Q: What does optB86b-vdW give for HfB (P21/m)?
A: The DOS near EF (about ±0.4 eV) is 0.535 states/eV per atom.

Q: What does GGA-PBEsol give for NaGeP (No. 186)?
A: The effective mass of electrons is 0.26 mₑ.

Q: What does r²SCAN give for CaZrIr2 intermetallic (No. 123) (biaxially strained by -4.5% in the (001) plane)?
A: The total energy per atom referenced to zero strain is 59.65 meV/atom and the avg. in-plane stress (+ = tension) is -11.41 GPa.

Q: What does HSE give for Cs4ZnP2 (cesium zinc phosphide) (No. 166) (biaxially strained by +1.6% in the (0001) plane)?
A: The calculated min. direct gap is 1.708 eV.

Experiment gives NiAl (Pm-3m) a volume of 11.96 Å³/atom (diffraction).
Task: estimate the r2SCAN+rVV10 result for β-NiAl.
Answer: volume 11.7 Å³ per atom

Q: What does GGA-PBEsol give for Pb5SnS5Se (No. 156) (remark: without LO-TO splitting)?
A: The highest-frequency Γ mode without LO–TO splitting is 232 cm^-1.

Task: estimate the r²SCAN result for Mg2PbSiSb4 (No. 82).
Answer: effective mass of electrons 0.28 mₑ

Q: What does r2SCAN+rVV10 give for Mn2F3I (No. 8) (remark: not the ground state)?
A: The maximum atom-resolved spin moment is 4.215 μ_B.

Q: What does DD-RSH-CAM give for MgScNO (No. 51)?
A: The calculated min. direct gap is 3.979 eV.

Q: What does HSE give for KHg2AlS4 (potassium mercury aluminum sulfide) (No. 23) (at a pressure of 1 GPa)?
A: The calculated min. direct gap is 2.928 eV.

Task: estimate the HSEsol result for InGa3Al3P7 (indium gallium aluminum phosphide) (No. 160) (same cell size and shape as InGa3Al3As7).
Answer: calculated min. direct gap 1.449 eV

Q: What does evGW0@r2SCAN give for YScIn2N4 (Pmm2) (-3% uniaxial strain along [001])?
A: The calculated electronic band gap is 2.48 eV.